{"compound": "Pd3AsSe", "space_group": "#12", "method": "r2SCAN", "theoretical band gap [eV]": 0.00}
{"compound": "Y6Sb5Se", "space_group": "C2/m", "system": "(010) surface, 6.4 Å film", "method": "HSE03", "theoretical band gap [eV]": 0.00}
{"compound": "La2Cr2CSi2", "space_group": "#139", "method": "r²SCAN+rVV10", "theoretical band gap [eV]": 0.00}
{"compound": "Pt4In (001)", "space_group": "#74", "system": "20.8 Å film", "method": "HISS", "theoretical band gap [eV]": 0.00}
{"compound": "NbMoAl2", "space_group": "#99", "method": "HSE06", "theoretical band gap [eV]": 0.00}
{"compound": "Sc2ZrNiAu2Al3", "system": "(010) film, about 12 Å thick ({10-10} on the underlying hexagonal axes), with Hg for the outermost Au", "method": "LDA", "theoretical band gap [eV]": 0.00}
{"compound": "ordered RuGe0.5Si0.5", "space_group": "#4", "method": "HSE06", "theoretical band gap [eV]": 0.65, "expt.": "RuGe0.5Si0.5 (alloy, P213): band gap = 0.2 eV (electrical transport)"}
{"compound": "Ba2N2At (010)", "space_group": "#15", "system": "8.8 Å film", "method": "HISS", "theoretical band gap [eV]": 1.17}
{"compound": "CdSn2O2Br2", "space_group": "#12", "system": "2D sheet, 2 layers", "method": "HSE12s", "theoretical band gap [eV]": 2.94}
{"compound": "NbIrB3 (001)", "space_group": "#63", "system": "4.7 Å film", "method": "r2SCAN", "theoretical band gap [eV]": 0.00}
{"compound": "ordered In0.5GaAl0.5Se3", "space_group": "#15", "method": "HSE06", "theoretical band gap [eV]": 1.08}
{"compound": "Mn3Co7 (101)", "space_group": "#123", "system": "9.6 Å film", "method": "HSE06", "remark": "not the ground state", "theoretical band gap [eV]": 0.00}
{"compound": "InGa5Te3Se3", "space_group": "#8", "method": "HSE06+D3", "theoretical band gap [eV]": 1.76}
{"compound": "Sc2S3", "space_group": "R-3c", "method": "HISS", "theoretical band gap [eV]": 3.10, "expt.": "Sc2S3 (Fddd): band gap = 2.8 eV"}
{"compound": "ordered Ge0.5Sn0.5S0.25Te0.75", "space_group": "#99", "method": "SOGGA", "theoretical band gap [eV]": 0.00}
{"compound": "Cu2CdGeS3Se", "space_group": "#8", "method": "LDA", "remark": "doubtful: the gap is so narrow that the bands may be crossed or inverted", "theoretical band gap [eV]": 0.14}
{"compound": "OsTe2", "space_group": "Pnnm", "method": "r²SCAN+rVV10", "theoretical band gap [eV]": 0.74}
{"compound": "Sc6Se5 (010)", "space_group": "#12", "system": "11.3 Å film", "method": "MVS", "theoretical band gap [eV]": 0.00}
{"compound": "ordered Cs0.5K0.5AsF4", "space_group": "#5", "method": "PBEsol", "theoretical band gap [eV]": 4.59}
{"compound": "Fe2GeO5 (001)", "space_group": "#63", "system": "4.7 Å film", "method": "PBEsol", "theoretical band gap [eV]": 0.00}
{"compound": "Ta4SnC2P", "space_group": "P-6m2", "system": "(11-20) surface, 8.1 Å film", "method": "vdW-DF2", "theoretical band gap [eV]": 0.00}
{"compound": "BaOsF6", "space_group": "R-3m", "system": "(11-20) surface, 7.5 Å film", "method": "GW (G0W0@r²SCAN)", "theoretical band gap [eV]": 4.53}
{"compound": "Ba2CuGe2O7", "space_group": "P-421m", "system": "(100) surface, 4.2 Å film", "method": "HSE06", "theoretical band gap [eV]": 3.39}
{"compound": "MgCN2", "space_group": "R-3m", "system": "(10-10) surface, 4.7 Å film", "method": "PBEsol", "remark": "doubtful: the gap is so narrow that the bands may be crossed or inverted", "theoretical band gap [eV]": 0.12}
{"compound": "ScV2 (110)", "space_group": "#139", "system": "4.5 Å film", "method": "PBEsol+DMFT", "theoretical band gap [eV]": 0.00}
{"compound": "Ga6AsN5", "space_group": "#157", "method": "HSE06", "theoretical band gap [eV]": 2.11}
{"compound": "CrRh2", "space_group": "Cmcm", "system": "(001) surface, 10.5 Å film", "method": "HSE06", "theoretical band gap [eV]": 0.00}
{"compound": "HgGa2Po4", "space_group": "I-42m", "method": "HISS+SOC", "remark": "doubtful: the gap is so narrow that the bands may be crossed or inverted", "theoretical band gap [eV]": 0.12}
{"compound": "MgInBr3 (001)", "space_group": "#62", "system": "15.1 Å film", "method": "HSE06@PBE", "theoretical band gap [eV]": 2.62}
{"compound": "KPbF2Br (100)", "space_group": "#63", "system": "5.9 Å film", "method": "r2SCAN", "theoretical band gap [eV]": 4.39}
{"compound": "ordered Ba0.5Sr0.5In2P2", "space_group": "#10", "method": "evGW0@r²SCAN", "theoretical band gap [eV]": 0.73}
{"compound": "NaPrO2", "space_group": "#141", "method": "TASK", "theoretical band gap [eV]": 0.00}